Computed values

Calculations on orthorhombic TiGeSi in No. 22 with GGA-PBEsol yield an a of 4.877 Å, a unit-cell edge length b of 8.363 Å, a lattice parameter c of 8.616 Å, a mass per unit volume of 5.616 g/cm3, an average distance from each atom to its closest neighbor of 2.571 Å and a shortest Si–neighbor distance in the first coordination shell of 2.570 Å.

Calculations on monoclinic Li3Al2Bi2 in No. 12 (on the lattice of Li3In2Bi2) with vdW-DF yield a N(E) within ~0.2 eV of EF of 0.376 states/eV per atom.

Calculations on trigonal Zr5S2Se8 in No. 164 with optB88-vdW yield a formation energy per atom of -1.50 eV atom⁻¹.

With PET-OMat-S (machine-learned potential), we obtain for tetragonal Nb2WO6 in No. 136 a bulk modulus K of 229 GPa.

Calculations on rhombohedral MnCo in No. 166 (+2% uniaxial strain along [11-20]) with MACE-MPA-0 (machine-learned potential) yield a total energy per atom referenced to zero strain of 3.084 meV per atom and a uniaxial stress (+ tensile, − compressive) of 4.369 GPa.

Calculations on rhombohedral Ga5P2As3 in No. 160 (+0.75% uniaxial strain along [11-20]) with GGA-PBEsol yield a hole conductivity effective mass (directional harmonic mean) of 0.124 m_e, a total energy per atom referenced to zero strain of 0.408 meV per atom and a uniaxial stress (+ tensile, − compressive) of 0.900 GPa.

Calculations on monoclinic Ba3Cd2Sb4 in No. 12 (-1% uniaxial strain along [010]) with WC yield a total energy per atom referenced to zero strain of 0.473 meV per atom and a uniaxial stress (+ tensile, − compressive) of -0.397 GPa.

With PBE0@PBE, we obtain for orthorhombic BaSnZr2O6 in No. 25 (+1% biaxial strain in the (001) plane, other dimensions held) a computed min. direct gap of 4.819 eV.

Experiment gives AuAl2 (Fm-3m) a volume of 18.00 Å³/atom (diffraction). Calculations on purple plague (AuAl2) in Fm-3m with r2SCAN+D4 yield a V/N of 17.9 Å3/atom.

With SevenNet-l3i5 (machine-learned potential), we obtain for tetragonal Nb2TaCN2 in No. 107 a bulk modulus K of 277 GPa.

With DFT-LDA, we obtain for orthorhombic Ta2VC3 in No. 71 (+1.5% biaxial strain in the (100) plane) a largest Ta–ligand distance in the first coordination shell of 2.211 Å and a perpendicular strain ε⊥ along the (100) normal of -0.930 %.

Calculations on an ultrathin sheet of W2SeTe3 (+3% uniaxial strain in its plane, at right angles to a shortest lattice vector) with PET-OMat-S (machine-learned potential) yield a minimum optical phonon frequency ω_min at the Γ point (imaginary modes negative) of 69.53 cm^-1.